Computed values

* tetragonal Sr2MnFeO6 (P4/mmm): PET-OMat-S (machine-learned potential) (remark: without LO-TO splitting) maximum zone-center phonon frequency (no LO-TO splitting) 566 cm⁻¹
* cubic Tl2KVF6 (Fm-3m): SevenNet-0 (machine-learned potential) (remark: without LO-TO splitting) maximum zone-center phonon frequency (no LO-TO splitting) 494 cm⁻¹
* GaSe, sheet, +1.6% biaxial strain in its plane: PBE (remark: without LO-TO splitting) maximum zone-center phonon frequency (no LO-TO splitting) 288 cm⁻¹
* tetragonal BSbO4 (I41/amd): PBEsol (remark: without LO-TO splitting) maximum zone-center phonon frequency (no LO-TO splitting) 957 cm⁻¹
* tetragonal YScInN3 (I4mm): MACE-MPA-0 (machine-learned potential) (remark: without LO-TO splitting) maximum zone-center phonon frequency (no LO-TO splitting) 563 cm⁻¹
* orthorhombic Bi3AlO6 (Imm2): SevenNet-0 (machine-learned potential) (remark: without LO-TO splitting) maximum zone-center phonon frequency (no LO-TO splitting) 621 cm⁻¹
* CoAgSi2 (Pmn21): MACE-MPA-0 (machine-learned potential) (remark: without LO-TO splitting) maximum zone-center phonon frequency (no LO-TO splitting) 346 cm⁻¹
* tetragonal Mn2Rh3Au3 (P-4m2): MACE-MPA-0 (machine-learned potential) (remark: without LO-TO splitting) maximum zone-center phonon frequency (no LO-TO splitting) 201 cm⁻¹
* cubic WCo2Al (Fm-3m): MACE-MPA-0 (machine-learned potential) (remark: without LO-TO splitting) maximum zone-center phonon frequency (no LO-TO splitting) 317 cm⁻¹
* triclinic ZrSi2GeO8 (P-1): MACE-MPA-0 (machine-learned potential) (remark: without LO-TO splitting) maximum zone-center phonon frequency (no LO-TO splitting) 835 cm⁻¹
* cubic iridium oxide (Pa-3), +2% biaxial strain in the (111) plane, other dimensions held: PBEsol (remark: without LO-TO splitting) maximum zone-center phonon frequency (no LO-TO splitting) 659 cm⁻¹; vs measured: unstrained IrO2 (rutile, P42/mnm): highest zone-centre phonon 752 cm⁻¹ (A1g, highest of Raman-active modes only, Raman scattering)
* tetragonal ordered Zn0.5Hg0.5I2 (P-4m2), +2.4% biaxial strain in the (001) plane: PBE+D3(BJ) (remark: without LO-TO splitting) maximum zone-center phonon frequency (no LO-TO splitting) 187 cm⁻¹
* trigonal Ti3Nb3C2N4 (P3m1): MACE-MPA-0 (machine-learned potential) (remark: without LO-TO splitting) maximum zone-center phonon frequency (no LO-TO splitting) 606 cm⁻¹
* hexagonal zinc (P6/mmm): PET-OMAD-S (machine-learned potential) (remark: without LO-TO splitting) maximum zone-center phonon frequency (no LO-TO splitting) 185 cm⁻¹; vs measured: Zn (hcp, P63/mmc): highest zone-centre phonon 4.57 THz (80 K, Γ3+ mode)
* α-gallium nitride, at 16 GPa: PBEsol (remark: without LO-TO splitting) maximum zone-center phonon frequency (no LO-TO splitting) 745 cm⁻¹; vs measured: GaN (P63mc) at ambient pressure: highest zone-centre phonon 692 cm⁻¹ (300 K, inelastic x-ray scattering)
* zinc indium sulfide, 2D form, -1.2% biaxial strain in its plane: PBE (remark: without LO-TO splitting) maximum zone-center phonon frequency (no LO-TO splitting) 364 cm⁻¹